Simulation summary

Sr4Ru2CoNiSi4 (space group Fmm2); r2SCAN; lattice parameter along the a axis 8.071 Å; lattice constant b 8.074 Å; c-axis length 17.79 Å; volumetric mass density 4.485 g/cm³; average nearest-neighbour interatomic distance 2.604 Å
magnesium manganese fluoride MgMnF6 (space group P312); PBEsol; lattice parameter along the a axis 4.769 Å; c-axis length 4.490 Å; volumetric mass density 3.629 g/cm³; average nearest-neighbour interatomic distance 1.838 Å; vs measured: MgMnF6 (LiSbF6 type, R-3): density 3.39 g/cm³ (X-ray density)
lead tin magnesium telluride PbSn2Mg2Te5 (space group I4mm), +3% uniaxial strain along [110]; HSE06; lattice parameter along the a axis 4.503 Å; c-axis length 30.78 Å; volumetric mass density 6.023 g/cm³; average nearest-neighbour interatomic distance 2.983 Å; shortest Pb–neighbor distance in the first coordination shell 3.135 Å; maximum first-shell bond length around lead 3.235 Å
francium copper silver antimonide Fr3CuAg2Sb2 (space group C2/m); HSE06; lattice parameter along the a axis 11.88 Å; lattice constant b 6.865 Å; c-axis length 8.749 Å; volumetric mass density 6.298 g/cm³; average nearest-neighbour interatomic distance 3.139 Å; lattice angle β of the conventional cell 118.3 degrees
Ca-Zn-In compound CaZn3In (space group I4mm), -2% biaxial strain in the (100) plane; r2SCAN; lattice parameter along the a axis 4.297 Å; c-axis length 11.03 Å; volumetric mass density 5.731 g/cm³; average nearest-neighbour interatomic distance 2.666 Å; shortest Zn–neighbor distance in the first coordination shell 2.499 Å; maximum first-shell bond length around zinc 3.105 Å
vanadium selenide V2Se3 (space group C2/m), -1.6% uniaxial strain along [010]; r²SCAN+D3(BJ); lattice parameter along the a axis 13.06 Å; lattice constant b 3.145 Å; c-axis length 11.40 Å; volumetric mass density 5.868 g/cm³; average nearest-neighbour interatomic distance 2.454 Å; shortest Se–neighbor distance in the first coordination shell 2.417 Å
ScSb (space group Pm-3m); r2SCAN; lattice parameter along the a axis 3.625 Å; volumetric mass density 5.811 g/cm³; average nearest-neighbour interatomic distance 3.140 Å
Sb3S3O2 (space group I4/mmm); r²SCAN+D3(BJ); lattice parameter along the a axis 3.819 Å; c-axis length 41.09 Å; volumetric mass density 5.468 g/cm³; average nearest-neighbour interatomic distance 2.330 Å; shortest Sb–neighbor distance in the first coordination shell 2.267 Å; maximum first-shell bond length around antimony 2.712 Å
Sr3Ru2O7 (space group I4/mmm); r2SCAN; lattice parameter along the a axis 3.945 Å; c-axis length 20.34 Å; volumetric mass density 6.054 g/cm³; average nearest-neighbour interatomic distance 2.124 Å; shortest O–neighbor distance in the first coordination shell 1.972 Å; maximum first-shell bond length around oxygen 1.997 Å; vs measured: a = 3.89, c = 20.552 Å (diffraction)
triclinic CaGe2O5; HSE06; lattice parameter along the a axis 5.456 Å; lattice constant b 5.521 Å; c-axis length 6.902 Å; volumetric mass density 4.817 g/cm³; average nearest-neighbour interatomic distance 1.834 Å; shortest O–neighbor distance in the first coordination shell 1.745 Å; vs measured: c = 6.862 Å (powder X-ray diffraction, on the paper's own axes); CaGe2O5 (phase not stated): density 4.86 g/cm³
barium yttrium oxide Ba3Y4O9 (space group R3), +1.2% biaxial strain in the (0001) plane; PBEsol; lattice parameter along the a axis 6.119 Å; c-axis length 25.11 Å; volumetric mass density 5.579 g/cm³; average nearest-neighbour interatomic distance 2.307 Å; shortest Y–neighbor distance in the first coordination shell 2.205 Å; maximum first-shell bond length around yttrium 2.433 Å; vs measured: unstrained Ba3Y4O9 (R3): a = 6.11, c = 25.187 Å (293 K, X-ray and neutron powder diffraction)
CuCNS (space group P63mc), -1.5% uniaxial strain along [11-20]; HSE06; lattice parameter along the a axis 3.899 Å; c-axis length 10.95 Å; volumetric mass density 2.835 g/cm³; average nearest-neighbour interatomic distance 1.476 Å; shortest C–neighbor distance in the first coordination shell 1.161 Å; maximum first-shell bond length around carbon 1.161 Å; vs measured: unstrained CuCNS (P63mc): a = 3.85, c = 10.938 Å; unstrained CuCNS (phase not stated): density 2843 kg/m³, or 2.843 g/cm³ (298 K)
strontium copper fluoride Sr2CuF6 (space group Cmce); r2SCAN; lattice parameter along the a axis 16.43 Å; lattice constant b 5.721 Å; c-axis length 5.718 Å; volumetric mass density 4.359 g/cm³; average nearest-neighbour interatomic distance 2.149 Å; shortest Cu–neighbor distance in the first coordination shell 1.893 Å; vs measured: a = 16.446, b = 5.708, c = 5.708 Å (diffraction, on the paper's own axes); Sr2CuF6 (P-4b2): density 4.29 g/cm³ (powder, direct density measurement)
sodium bismuth titanium oxide NaBiTi2O6 (space group R3), +2.4% biaxial strain in the (0001) plane; r2SCAN; lattice parameter along the a axis 5.596 Å; c-axis length 13.46 Å; volumetric mass density 5.784 g/cm³; average nearest-neighbour interatomic distance 1.988 Å; shortest Bi–neighbor distance in the first coordination shell 2.289 Å; maximum first-shell bond length around bismuth 2.517 Å; vs measured: unstrained Na0.5Bi0.5TiO3 (alloy, rhombohedral perovskite, R3c): density 6.01 g/cm³ (ceramic, X-ray density, powder XRD Rietveld)
Ta-W-Mo compound Ta3W2Mo3 (space group Immm), +0.8% uniaxial strain along [010]; r2SCAN; lattice parameter along the a axis 3.199 Å; lattice constant b 4.561 Å; c-axis length 18.13 Å; volumetric mass density 15.04 g/cm³; average nearest-neighbour interatomic distance 2.731 Å; shortest W–neighbor distance in the first coordination shell 2.691 Å
chromium silicide CrSi (space group P21/c); r2SCAN; lattice parameter along the a axis 4.471 Å; lattice constant b 4.439 Å; c-axis length 5.304 Å; volumetric mass density 5.682 g/cm³; average nearest-neighbour interatomic distance 2.365 Å; lattice angle β of the conventional cell 117.2 degrees; vs measured: CrSi (cubic, P213): density 5.42 g/cm³
ScCoZn (space group Imma); r2SCAN; lattice parameter along the a axis 5.011 Å; lattice constant b 5.168 Å; c-axis length 6.770 Å; volumetric mass density 6.413 g/cm³; average nearest-neighbour interatomic distance 2.571 Å; shortest Co–neighbor distance in the first coordination shell 2.470 Å
strontium copper fluoride SrCu6F8 (space group R-3), +2.25% biaxial strain in the (0001) plane; r2SCAN; lattice parameter along the a axis 8.735 Å; c-axis length 8.597 Å; volumetric mass density 5.444 g/cm³; average nearest-neighbour interatomic distance 2.000 Å; shortest Cu–neighbor distance in the first coordination shell 1.954 Å; maximum first-shell bond length around copper 2.165 Å
zinc vanadium manganese oxide Zn2V3MnO8 (space group R-3m); PBEsol; lattice parameter along the a axis 5.822 Å; c-axis length 14.88 Å; volumetric mass density 5.322 g/cm³; average nearest-neighbour interatomic distance 1.970 Å; shortest V–neighbor distance in the first coordination shell 1.997 Å; maximum first-shell bond length around vanadium 2.011 Å
Fe-Al compound Fe5Al3 (space group Im-3m); PBEsol; lattice parameter along the a axis 5.632 Å; volumetric mass density 6.696 g/cm³; average nearest-neighbour interatomic distance 2.439 Å; shortest Al–neighbor distance in the first coordination shell 2.439 Å; maximum first-shell bond length around aluminum 2.439 Å
Rh-Co-Ni compound Rh2Co7Ni (space group P3m1), at 20 GPa; PBEsol; lattice parameter along the a axis 2.479 Å; c-axis length 19.62 Å; volumetric mass density 10.77 g/cm³; average nearest-neighbour interatomic distance 2.385 Å; average Rh-site bond length (12 nearest neighbors) 2.500 Å
niobium silver telluride Nb2AgTe4 (space group P3m1); r²SCAN+rVV10; lattice parameter along the a axis 3.740 Å; c-axis length 15.05 Å; volumetric mass density 7.326 g/cm³; average nearest-neighbour interatomic distance 2.763 Å
Ba3SSe2 (space group P-3m1), +1% biaxial strain in the (11-20) plane; HSE06; lattice parameter along the a axis 4.659 Å; c-axis length 11.47 Å; volumetric mass density 4.675 g/cm³; average nearest-neighbour interatomic distance 3.270 Å; shortest Se–neighbor distance in the first coordination shell 3.306 Å; maximum first-shell bond length around selenium 3.331 Å
Ti-Cu-Al compound TiCu2Al (space group Fm-3m), -2.4% biaxial strain in the (111) plane; r2SCAN; lattice parameter along the a axis 5.917 Å; volumetric mass density 6.482 g/cm³; average nearest-neighbour interatomic distance 2.536 Å; shortest Ti–neighbor distance in the first coordination shell 2.548 Å; maximum first-shell bond length around titanium 2.605 Å; ε_zz (z normal to the (111) plane) 1.421 %; vs measured: unstrained TiCu2Al (Fm-3m): a = 6.024 Å (diffraction)
Ag2SiSeTe2 (space group Cmc21), -1.6% biaxial strain in the (100) plane; r2SCAN; lattice parameter along the a axis 13.39 Å; lattice constant b 7.385 Å; c-axis length 6.796 Å; volumetric mass density 5.711 g/cm³; average nearest-neighbour interatomic distance 2.499 Å; shortest Si–neighbor distance in the first coordination shell 2.349 Å
barium chromium fluoride BaCrF6 (space group Fm-3m), spins 120° spiral; PBEsol; lattice parameter along the a axis 8.766 Å; volumetric mass density 2.991 g/cm³; average nearest-neighbour interatomic distance 1.916 Å
potassium ruthenium oxide KRuO3 (space group P21/c); HSE06; lattice parameter along the a axis 7.270 Å; lattice constant b 5.448 Å; c-axis length 11.58 Å; volumetric mass density 3.096 g/cm³; average nearest-neighbour interatomic distance 1.956 Å; lattice angle β of the conventional cell 118.3 degrees
PdCoNiAuIn6 (space group Pm), +3% biaxial strain in the (001) plane; r2SCAN; lattice parameter along the a axis 5.660 Å; lattice constant b 4.638 Å; c-axis length 7.614 Å; volumetric mass density 9.222 g/cm³; average nearest-neighbour interatomic distance 2.722 Å; shortest In–neighbor distance in the first coordination shell 2.673 Å
cesium tantalum hydride CsTaH6 (space group R-3); PBEsol (remark: doubtful); lattice parameter along the a axis 6.746 Å; c-axis length 16.40 Å
Xe (space group Im-3m); HSE06+D3; lattice parameter along the a axis 5.262 Å; volumetric mass density 2.993 g/cm³; average nearest-neighbour interatomic distance 4.557 Å; shortest Xe–neighbor distance in the first coordination shell 4.557 Å; maximum first-shell bond length around xenon 4.557 Å; vs measured: Xe (fcc, Fm-3m): density 3560 kg/m³
Sr-Cu-Al compound Sr2Cu2Al (space group R-3m); r2SCAN; lattice parameter along the a axis 4.268 Å; c-axis length 27.83 Å; volumetric mass density 3.737 g/cm³; average nearest-neighbour interatomic distance 2.686 Å; shortest Cu–neighbor distance in the first coordination shell 2.496 Å; maximum first-shell bond length around copper 2.590 Å
Ta7Co6 (space group R-3m); r2SCAN; lattice parameter along the a axis 4.936 Å; c-axis length 26.04 Å; volumetric mass density 14.69 g/cm³; average nearest-neighbour interatomic distance 2.540 Å